How well do first-principles methods describe Np(IO3)4 (P42/n)?

Volume: calculated: r2SCAN+rVV10 14.87 Å³/atom | expt.: 15.23 Å³/atom (193 K, diffraction)